{"formula": "TiVCrMn intermetallic", "sg": "P4mm", "case": "(110) face, 4.1-Å-thick slab", "xc": "DFT (r2SCAN)", "remark": "doubtful: the cells may be in different spin or electronic states, so their differences needn't come from the stated change", "work function [eV]": 4.3}
{"formula": "ordered CaMg0.5Zn1.5", "sg": "P6_3/mmc", "case": "Cd_{Mg}, 1 out of 6", "xc": "rev-vdW-DF2", "density of states N(E) averaged over approximately EF ± 0.4 eV [states/eV per atom]": 0.550}
{"formula": "Zn6S3Se2Te", "sg": "Cm", "case": "V_{Zn}^0 (next to 1 S, 1 Se and 2 Te), 36-atom simulation cell, with respect to the elemental phases", "xc": "r²SCAN+D3(BJ)-ATM", "formation enthalpy [eV]": 2.4}
{"formula": "Ba2Cd intermetallic", "sg": "I4/mmm", "case": "Sn_{Cd}, 1 out of 9", "xc": "hybrid DFT (HSE06)", "density of states N(E) averaged over approximately EF ± 0.4 eV [states/eV per atom]": 0.843}
{"formula": "Zn2AlGa3Se4S4", "sg": "P222", "xc": "DFT (PBEsol)", "electron effective mass [m_0]": 0.20}
{"formula": "TbNi2B2C", "sg": "I4/mmm", "xc": "hybrid DFT (HSE06)", "computed band gap [eV]": 0.0}
{"formula": "magnesium copper titanium sulfide MgCu2TiS4", "sg": "I-4", "xc": "DFT (PBEsol)", "remark": "doubtful", "hole eff. mass (directional harmonic avg.) [m_0]": 1.158}
{"formula": "bismuth antimonide Bi7Sb", "sg": "R3m", "xc": "DFT (PBEsol)", "mixing energy relative to Bi and Sb in the R-3m structure [meV per atom]": 1.944}
{"formula": "Au6Ag2In", "sg": "C2/m", "case": "(001) surface, 8.2 Å film", "xc": "hybrid DFT (HSE06)", "remark": "doubtful: it includes the strain energy of another functional's geometry", "γ_surf [J/m2]": 1.1}
{"formula": "In3GaPSb3", "sg": "R3m", "case": "Te_{P}, 1 out of 4", "xc": "DFT (LDA)", "remark": "doubtful: it includes the strain energy of another functional's geometry", "substitution energy [eV]": 0.0}
{"formula": "magnesium beryllium selenide MgBeSe2", "sg": "Cm", "xc": "PBEsol0", "computed widest DOS gap near the Fermi level EF [eV]": 4.291, "computed E_LUMO − E_HOMO [eV]": 4.291}
{"formula": "MnCoFe6Pt2Ni6", "sg": "Cm", "xc": "SevenNet-0 (machine-learned potential)", "G_VRH [GPa]": 47.31, "aggregate Young's modulus Y (VRH) [GPa]": 125.7, "highest Γ-point phonon frequency of the simulation cell [1/cm]": 285.1, "formation energy referenced to the Cm phases of MnFe3PtNi3 and CoFe3PtNi3 [meV per atom]": 4.995, "Poisson's ratio (Voigt–Reuss–Hill average)": 0.328, "polycrystalline longitudinal elastic wave velocity vl [km/s]": 4.202}
{"formula": "wadsleyite (magnesium orthosilicate)", "case": "As_{Si}, 1 out of 4", "xc": "DFT (PBEsol)", "remark": "doubtful: two programs disagree under PBEsol", "substitution energy [eV]": 6.1}
{"formula": "RuGa intermetallic", "sg": "P4/mmm", "case": "V_{Ga}^0, biaxially strained by -1.5% in the (001) plane, supercell of 32 atoms, gallium-rich", "xc": "SOGGA11", "remark": "doubtful: it includes the strain energy of another functional's geometry", "formation enthalpy [eV]": 2.4}
{"formula": "WMoSSe3", "sg": "Pmc2_1", "case": "2D form, 3-layer slab", "xc": "DFT (LDA)", "remark": "doubtful", "IP [eV]": 5.7}
{"formula": "lanthanum gold zinc arsenide LaAuZnAs2", "sg": "P3m1", "case": "Cd_{Zn}, 1 out of 9", "xc": "hybrid DFT (HSE06)", "substitution energy [eV]": 0.0}
{"formula": "magnesium indium aluminum telluride MgInAlTe4", "sg": "I-4", "xc": "DFT (r2SCAN)", "computed widest DOS gap near the Fermi level EF [eV]": 1.818, "computed E_LUMO − E_HOMO [eV]": 1.818}
{"formula": "Au2InSn intermetallic", "sg": "R3m", "case": "(11-20) face, 7.9-Å-thick slab", "xc": "hybrid DFT (HSE06)", "work function [eV]": 4.3}
{"formula": "Au2C3SeS2", "sg": "P-1", "xc": "DFT (r2SCAN)", "remark": "doubtful: it includes the strain energy of another functional's geometry", "formation energy [eV/atom]": 0.1}
{"formula": "lithium strontium chromium fluoride LiSrCrF6", "sg": "P312", "xc": "DD-RSH-CAM", "computed widest DOS gap near the Fermi level EF [eV]": 12.37, "computed E_LUMO − E_HOMO [eV]": 12.37, "maximum atom-resolved spin moment [μB]": 2.922}
{"formula": "W4SSe6Te", "sg": "P3m1", "case": "Br_{Te}, 1 out of 4", "xc": "PET-MAD-S 1.6+D3(BJ) (machine-learned potential)", "substitution energy [eV]": -0.1}
{"formula": "Zn8S3O2SeTe2", "sg": "Pmm2", "xc": "hybrid DFT (HSE06)", "remark": "doubtful: it includes the strain energy of another functional's geometry", "formation energy [eV/atom]": -0.8}
{"formula": "magnesium zinc gallium oxide MgZnGa4O8", "sg": "R3m", "xc": "hybrid DFT (HSE06)", "computed widest DOS gap near the Fermi level EF [eV]": 4.009, "computed E_LUMO − E_HOMO [eV]": 4.009, "experimental value": "MgZnGa4O8 (alloy, Fd-3m): band gap 4.75 eV (optical absorption)"}
{"formula": "CaLaCuTe3", "sg": "P21/m", "case": "(001) surface, 9.6 Å film", "xc": "r²SCAN+rVV10", "computed smallest direct gap [eV]": 0.998}
{"formula": "yttrium scandium indium nitride Y3ScIn2N6", "sg": "Pmmm", "xc": "DFT (PBEsol)", "average volume per atom [Å^3/atom]": 13}
{"formula": "cubic perovskite strontium ferrate(IV)", "sg": "Pm-3m", "case": "Zr_{Sr}, 12.5% Zr doping", "xc": "DFT (r2SCAN)", "remark": "doubtful: the result may have an error that comes from the set-up or the analysis", "⟨dNN⟩ (dopant site, 12-fold coordination) [Å]": 2.560}
{"formula": "epsilon′-iron monohydride (11-20) surface", "case": "6.5-Å-thick slab", "xc": "r²SCAN+rVV10", "remark": "doubtful: it includes the strain energy of another functional's geometry", "γ_surf [J/m2]": 2.0}
{"formula": "manganese mononitride (110) surface", "sg": "I4/m", "case": "5.3-Å-thick slab", "xc": "hybrid DFT (HSE06)", "density of states N(E) averaged over approximately EF ± 0.2 eV [states/eV per atom]": 0.294}
{"formula": "zirconium niobium telluride Zr2NbTe6", "sg": "C2/m", "xc": "HSE06+D3(BJ)", "density of states N(E) averaged over approximately EF ± 0.2 eV [states/eV per atom]": 0.389}
{"formula": "Ti2AlC MAX phase", "sg": "P6_3/mmc", "xc": "PBEsol+DMFT", "largest screened d-shell local moment in the paramagnetic phase [μB]": 0.047, "instantaneous d-shell moment (maximum over sites) [μB]": 1.552}
{"formula": "zirconium vanadium selenide ZrVSe4", "sg": "P2/m", "case": "2D form, 2-layer slab", "xc": "rVV10+SOC", "total magnetic moment per atom [μ_B/atom]": 0.2}
{"formula": "Sc5Pd2Au intermetallic", "sg": "I4/mcm", "case": "Sc_{Au}^0, 32 atoms per supercell", "xc": "DFT (r2SCAN)", "density of states N(E) averaged over approximately EF ± 0.4 eV [states/eV per atom]": 1.014}